At the DFT-r2SCAN level, ZnZrN (space group Pmma) shows a net magnetic moment μ of 0.00 μ_B/atom.
At the DFT-HSE06 level, monoclinic LiCoPO4 (space group Cc, no. 9) shows a net magnetic moment μ of 0.00 μ_B/atom. In experiments on LiCoPO4 (olivine, orthorhombic, Pnma), the saturation moment per atom is 0.5143 μB (along b, pulsed-field magnetization).
According to DFT-r2SCAN, Ti4NbAl (space group Pmma) has a net magnetic moment μ of 0.00 μ_B/atom.
According to DFT-r2SCAN, Cu3SiO5 (space group Pmn21) has a net magnetic moment μ of 0.00 μ_B/atom.
At the DFT-r2SCAN level, Fe3Co4In (space group Im-3m) shows a net magnetic moment μ of 1.87 μ_B/atom.
According to DFT-PBEsol, orthorhombic Nb8V10Sn5SbH2 (space group Pmmm, no. 47) has a net magnetic moment μ of 0.00 μ_B/atom.
According to DFT-r2SCAN, tetragonal Ba2MoN2 (space group I4/mmm, no. 139) has a net magnetic moment μ of 0.00 μ_B/atom.
At the r²SCAN+U level, tetragonal NaBiCu2F8 (space group I422, no. 97) shows a net magnetic moment μ of 0.00 μ_B/atom.
According to DFT-r2SCAN, Y3Al5O12 (space group Pm) has a net magnetic moment μ of 0.00 μ_B/atom.
At the r²SCAN+rVV10 level, NaCl-type LiI shows a net magnetic moment μ of 0.00 μ_B/atom.
At the DFT-r2SCAN level, trigonal InGe2 (space group P-3m1, no. 164) shows a net magnetic moment μ of 0.00 μ_B/atom.
At the r²SCAN+rVV10 level, rhombohedral TiO2(CO2) (space group R-3m, no. 166) shows a net magnetic moment μ of 0.00 μ_B/atom.
At the r²SCAN+rVV10 level, Y2Mg3P4 (space group P21/c) shows a net magnetic moment μ of 0.00 μ_B/atom.
According to r²SCAN+rVV10, GeWO5 (space group Ima2) has a net magnetic moment μ of 0.00 μ_B/atom.
At the r²SCAN+rVV10 level, orthorhombic In2TeSe5 (space group P21212, no. 18) shows a net magnetic moment μ of 0.00 μ_B/atom.
According to DFT-r2SCAN, tetragonal FeCoAg2 (space group P4/nmm, no. 129) (remark: the magnetic order is undecided) has a net magnetic moment μ of 1.18 μ_B/atom.
At the DFT-r2SCAN level, triclinic Sc2MoO5 (space group P-1, no. 2) shows a net magnetic moment μ of 0.00 μ_B/atom.
According to DFT-r2SCAN, cubic VRhGa2 (space group Fm-3m, no. 225) has a net magnetic moment μ of 0.67 μ_B/atom.
At the r²SCAN+rVV10 level, orthorhombic ZrSbF7 (space group Cmme, no. 67) shows a net magnetic moment μ of 0.00 μ_B/atom.
At the DFT-HSE06 level, orthorhombic Sr3Sc2O6 (space group Cmcm, no. 63) shows a net magnetic moment μ of 0.00 μ_B/atom.
According to r²SCAN+U, orthorhombic LaAuRuO4 (space group Pmc21, no. 26) has a net magnetic moment μ of 0.00 μ_B/atom.
At the DFT-r2SCAN level, rhombohedral Tc2Be17 (space group R-3m, no. 166) shows a net magnetic moment μ of 0.04 μ_B/atom.
At the DFT-r2SCAN level, cubic FeGa4 (space group Im-3m, no. 229) shows a net magnetic moment μ of 0.37 μ_B/atom.
According to r²SCAN+rVV10, orthorhombic PtI2Br2 (space group Cmmm, no. 65) has a net magnetic moment μ of 0.00 μ_B/atom.